Simulation summary

Crystal; Symmetry; System; Functional; Remark; Result; measured
Ta2NbN3; Imm2; (010)-oriented surface, 4.5-Å-thick slab; r2SCAN; -; E_vac − EF 4.3 eV; -
body-centered cubic Nb; -; -; PBE; -; cell volume per atom 18 Å³/atom; volume = 18.56 Å³/atom (diffraction)
HfSnTe3S; Pm; -; PBE+D3(BJ); -; cell volume per atom 29 Å³/atom; -
PtNiSi2; P4mm; (110)-oriented surface, 9.2-Å-thick slab; LDA; -; E_vac − EF 5.1 eV; -
AuAg3; -; (0001)-cut slab, thickness ~7 Å, Cu replacing the outermost Ag atoms; PBE; -; E_vac − EF 4.8 eV; -
BiSbSeTe2; P2_1/m; free-standing 2D crystal, 2-layer-thick film; r²SCAN+rVV10; -; computed minimum direct band gap 0.726 eV; -
γ-Ge3N4; Fd-3m; Ge-site Si (Si_Ge) (4-fold site), 1-in-12 replacement; PET-OMat-S+D3(BJ) (machine-learned potential); -; substitution energy E_sub -1.8 eV; -
Al3GaO6; R3; -; LAK; -; computed Eg 5.6 eV; Al3GaO6 (alloy, R-3c): band gap = 7.88 eV (film, XPS energy-loss onset)
Sc3PO7; R3m; -; LDA; -; "mass density 3.314 g/cc; average nearest-neighbor distance ⟨dNN⟩ 1.776 Å; a-axis length 8.197 Å; unit-cell parameter c 7.177 Å; Sc–neighbour distance averaged over the 5 closest atoms 2.042 Å"; -
t-BaSnF4; -; free-standing 2D crystal, 1L; PBE+D3(BJ); -; cleaving energy 0.3 J/m2; -
Ni2GeO4; Fd-3m; -; BLYP; -; maximum local spin moment 1.551 Bohr magnetons; ordered moment = 2.2 μB (cubic, for Ni, 4.2 K)
Fe2SeTe; Pmmn; (100)-oriented surface, 3.9-Å-thick slab; PBEsol; -; "electronic density of states near the Fermi level (within about 0.2 eV) 1.057 states/eV per atom; spin polarisation near the Fermi level -32.20 %; maximum local spin moment 1.168 Bohr magnetons"; -
Sn7S2Se5; C2/m; (100) surface, 8.4 Å film; r2SCAN; doubtful: so small a gap may close between the k-points; computed Eg 0.0 eV; -
Mg5ZnS6; C2/m; neutral Mg-on-S antisite defect (Mg_S) (next to 6 Mg), cell size N_atoms = 24; LDA; doubtful; computed width of the largest electronic gap close to EF 1.034 eV; -
Ga5Al2As7; Cm; -; PBE+rVV10L; -; "computed width of the largest electronic gap close to EF 0.641 eV; computed electronic gap between occupied and empty levels 0.641 eV"; -
SnGeSeTe; R3m; (010)-oriented surface, 8.4-Å-thick slab; r2SCAN; -; electron affinity (EA) 4.0 eV; -
Al2CS; R3m; (11-20)-oriented surface, 3.5-Å-thick slab; PBE; -; ionization energy 4.9 eV; -
Zn2PI; R3m; free-standing 2D crystal, 3-layer-thick film; SevenNet-0+D3(BJ) (machine-learned potential); -; cleaving energy 0.3 J/m2; -
Y2TaNbO8; C222; -; MACE-MPA-0+D3(BJ) (machine-learned potential); -; E_f -3.3 eV per atom; -
FeCr2S4; I4_1/amd; Cr-site Ti (Ti_Cr), 1-in-8 replacement; rev-vdW-DF2; doubtful: it includes the strain energy of another functional's geometry; substitution energy E_sub -1.7 eV; -
WN; P6_3mc; (10-10)-oriented surface, 10.0-Å-thick slab; WC; -; E_vac − EF 5.0 eV; WN (phase not stated): work function = 5 eV (capacitor top electrode material)
hexagonal BaTiO3; -; Ti-site Fe (Fe_Ti) (site 2 of 2), 1-in-6 replacement; PBE; -; substitution energy E_sub 6.5 eV; -
HfS3; P2_1/m; free-standing 2D crystal, 2-layer-thick film; HSE06@PBE; -; computed Eg 2.0 eV; bulk HfS3 (P21/m): band gap = 1.95 eV
LiPd2Sn; Fm-3m; (110)-oriented surface, 4.4-Å-thick slab; PBEsol; doubtful; E_vac − EF 4.1 eV; -